MgPd3N3F3 [No. 6] by PET-MAD-S 1.6 (machine-learned potential) => average volume per atom 13.0 Å^3/atom
(010)-oriented TiMoP2 surface [No. 44], film 6.6 angstroms in thickness by r²SCAN (remark: doubtful: the average over energy may be far from the value at the Fermi level itself, and can even change the other way) => near-Fermi-level density of states (DOS, window half-width ≈ 0.2 eV) 0.725 states/eV per atom
YInN2 [No. 44], cadmium dopant on an yttrium site (site 3 of 4), substituted fraction x = 1/8 by PBE => lattice parameter a 4.836 Å, unit-cell edge length b 4.831 Å, cell length c 19.11 Å, mean dopant–neighbour distance over the 6 closest atoms 2.474 Å, volumetric strain based on volume per atom -0.337 %
InGa2Al3P6 [No. 8] by PBEsol => ρ_calc 3.421 g/cm³, mean distance to the closest neighbouring atom 2.371 Å, lattice parameter a 6.769 Å, unit-cell edge length b 11.73 Å, cell length c 6.758 Å, ∠(a, c) of the conventional cell 109.5 deg
Sr2HfTiO6 [P4/mmm] by MACE-MPA-0 (machine-learned potential) => average volume per atom 13.2 Å^3/atom
Zn2SeTe [No. 160], neutral vacant zinc site (next to 3 Se and 1 Te), 28-atom supercell, referenced to the pure elements by LDA (remark: doubtful: it includes the strain energy of another functional's geometry) => E_form 2.62 eV
Li2ZnCl4 [No. 141], sulfur dopant on a chlorine site, substituted fraction x = 1/16 by SevenNet-l3i5 (machine-learned potential) => ΔE_sub 2.71 eV
NaBeSb [No. 194], neutral vacant antimony site, biaxially strained by -1.6% in the (0001) plane, supercell of 24 atoms, pure-element chemical potentials by r2SCAN+D4 => E_form 4.36 eV
(0001)-oriented TiGe surface [No. 194], film 10.1 angstroms in thickness by PBE => mean distance to the closest neighbouring atom 2.524 Å, distance between the top and bottom atomic planes of the slab 7.830 Å, minimum distance between any two atoms 2.488 Å
GaSnTe2 [P4/mmm], neutral Ga vacancy, 32-atom cell by PBEsol => near-Fermi-level density of states (DOS, window half-width ≈ 0.4 eV) 0.453 states/eV per atom
AlIn3S6 [R3], neutral H interstitial, 30-atom cell, from the pure elements by RPBE (remark: doubtful: it includes the strain energy of another functional's geometry) => E_form 1.43 eV
thortveitite-type In2Si2O7 by PBE => ΔEf -2.24 eV atom⁻¹
SrMgSe2 [P4/mmm], (110) surface, 11.8 Å film by HSE06@PBE => conduction band minimum below the vacuum level 3.08 eV
Ruddlesden-Popper Ba2PbO4 by PBEsol (remark: doubtful: it includes the strain energy of another functional's geometry) => ΔEf -2.07 eV atom⁻¹
Ga4Se3S3 [P1] by PET-MAD-S 1.6+D3(BJ) (machine-learned potential) => compression modulus 41 GPa
(11-20)-oriented GeSiCSn surface [No. 160], film 9.3 angstroms in thickness by BLYP => WF 4.09 eV
(10-10)-oriented wurtzite ZnS surface, film 6.6 angstroms in thickness by r²SCAN => VBM depth below vacuum 6.21 eV; vs experimental value: ZnS (phase not stated): ionisation energy = 7.5 eV
(100)-oriented Mg2SnSiN4 surface [No. 82], film 9.4 angstroms in thickness by PBE (remark: doubtful: it includes the strain energy of another functional's geometry) => surface energy σ 2.74 J/m2
zinc-blende InP [F-43m], (110) surface, 6.3 Å film by RPBE+D3(BJ) => conduction band minimum below the vacuum level 4.45 eV; vs experimental value: electron affinity = 4.4 eV ((110) face, derived from the photoelectric threshold)
YSc2AlN4 [No. 10] by PBEsol => ρ_calc 4.773 g/cm³, mean distance to the closest neighbouring atom 2.210 Å, lattice parameter a 5.502 Å, unit-cell edge length b 3.179 Å, cell length c 5.540 Å, ∠(a, c) of the conventional cell 109.9 deg
Fe3CoPdNi [Cm], (010) surface, 5.4 Å film by r²SCAN => near-Fermi-level density of states (DOS, window half-width ≈ 0.2 eV) 0.791 states/eV per atom, spin polarisation of the electronic states near the Fermi level -68.48 %, maximum local spin moment 3.197 μ_B
α-PbF2, indium dopant on a lead site, 12.5% In doping by PBEsol => net μ_spin per cell 1 μ_B, maximum local spin moment 0.301 μ_B
(100)-oriented Ti3MoN2 surface [No. 44], film 8.2 angstroms in thickness by PET-OMat-S (machine-learned potential) => surface energy σ 1.80 J/m2
(100)-oriented TaNiSi2 surface [No. 31], film 6.1 angstroms in thickness by r²SCAN => WF 4.50 eV
Ge3C [No. 186], neutral vacant germanium site (next to 3 C), supercell of 32 atoms, under germanium-rich conditions by MACE-MPA-0 (machine-learned potential) => E_form 0.17 eV
In3As2Sb [No. 156], neutral vacant antimony site, 24-atom supercell, referenced to the pure elements by PBE (remark: doubtful: it includes the strain energy of another functional's geometry) => E_form 1.37 eV
GeSb2Te4, silicon dopant on an antimony site (site 2 of 2) in a sheet, 12.5% Si doping by PBEsol (remark: doubtful) => WF 4.69 eV
Zn2SSe [No. 160], neutral vacant zinc site (next to 1 S and 3 Se), 28-atom supercell by LAK => calculated largest Eg near the Fermi energy 2.603 eV, calculated E_LUMO − E_HOMO 0.000 eV
ZnBi2SnO6 [No. 146], arsenic dopant on a bismuth site (site 2 of 2), substituted fraction x = 1/8 by LDA => calculated largest Eg near the Fermi energy 2.939 eV, calculated E_LUMO − E_HOMO 2.939 eV
VSe2 [No. 164], freestanding sheet, 1-layer slab by LDA (remark: not the ground state) => magnetic moment 0.04 μ_B/atom
HfTi2Si3C6 [No. 157], neutral vacant titanium site, 36-atom supercell, referenced to the pure elements by r²SCAN => E_form 7.86 eV
ScTi2N3 [Immm] by PBE => average distance from Sc to its 6 nearest neighbors 2.192 Å